Ge3N4, (0001)-oriented film, about 8 Å thick, with arsenic in place of the outermost nitrogen / PBE / mean distance to the nearest neighbour: 1.848 Å / height between the outermost atoms: 8.998 Å / distance from a replaced site to the nearest atom of the rest of the film: 2.489 Å
HfTaC2 (space group P4/mmm), (110) surface, 4.5 Å film / PET-OMAD-S (machine-learned potential) / surface energy: 1.84 J/m²
GaAlB2N4 (space group P3m1), neutral B-on-Ga antisite, 32-atom cell / LDA / mean outward shift of the defect site's first shell of neighbours: -0.228 Å / largest shift of a host atom: 0.312 Å
FeCoNi2 (space group Pmmm) / PBEsol / density of states within about 0.2 eV of the Fermi level: 1.823 states/eV per atom / mean Fermi velocity: 1.738 10⁵ m/s / spin polarisation near the Fermi level: 9.82 % / largest spin moment on one atom: 2.430 μB
AuAlTe2 (space group R3m), (11-20) surface, 6.7 Å film / PBEsol / mean distance to the nearest neighbour: 2.607 Å / distance between the film's outermost nuclei: 5.300 Å / shortest distance between two atoms: 2.559 Å
α-PbO2-type SnO2(100) slab, 7.2 Å thick film / PW91 / electron affinity: 6.70 eV; vs experimental value: SnO2 (P42/mnm): electron affinity 4.8 eV
IrCoAl2 (space group Fm-3m), (110) surface, 8.3 Å film / LDA / density of states within about 0.2 eV of the Fermi level: 0.631 states/eV per atom
Ba2YTaO6 (space group Fm-3m), (110) surface, 8.9 Å film / r2SCAN / ionization energy: 5.47 eV
hexagonal LiBa3Ru2O9 (space group P6_3/mmc, No. 194), Pt_Ru defect, on 1 of 4 sublattice sites / PBE (remark: not the ground state; doubtful) / substitution energy: 2.04 eV
half-Heusler YPtSb / r2SCAN / lattice constant a: 6.585 Å / density: 9.439 g/cm³ / mean distance to the nearest neighbour: 2.851 Å / shortest distance between two atoms: 2.851 Å; vs experimental value: a = 6.532 Å (powder)
hexagonal TiSe(10-10) slab (space group P6_3/mmc, No. 194), 5.8 Å thick film / PBEsol / mean distance to the nearest neighbour: 2.531 Å / distance between the film's outermost nuclei: 4.879 Å / shortest distance between two atoms: 2.516 Å
cubic AlN(110) slab (space group F-43m, No. 216), 4.6 Å thick film / HSE06@PBE / ionization energy: 6.11 eV; vs experimental value: AlN (P63mc): ionisation energy 9.5 eV (air-exposed epitaxial film, unchanged after sputter and anneal, synchrotron ARUPS)